DFT results

TiNi (Cmcm) (on the lattice of ZrNi) was studied in PBEsol+SOC, where its calculated electronic band gap equals 0.00 eV. Experiment gives unstrained TiNi (austenite, Pm-3m) a band gap of 0 eV (metallic, no gap).

ordered Sn0.25Si0.75 (P-4m2) (uniaxial ε_[100] = -2.4%, ε⊥ = 0) was studied in TPSS, where its calculated electronic band gap equals 0.00 eV.

Within PBE+D3(BJ), CaPb3 (Pm-3m) is found to have an atomic volume of 29.1 Å³ per atom. Experiment gives it a volume of 29.25 Å³/atom (diffraction).

bcc zirconium was studied in PBEsol, where its density of states within about 0.4 eV of the Fermi energy equals 1.745 states/eV per atom, its elastic modulus C11 equals 88.34 GPa, its elastic modulus C12 equals 95.31 GPa, its elastic modulus C44 equals 31.20 GPa and its maximum zone-centre phonon frequency ω_max of the modelled cell equals 179.0 cm-1.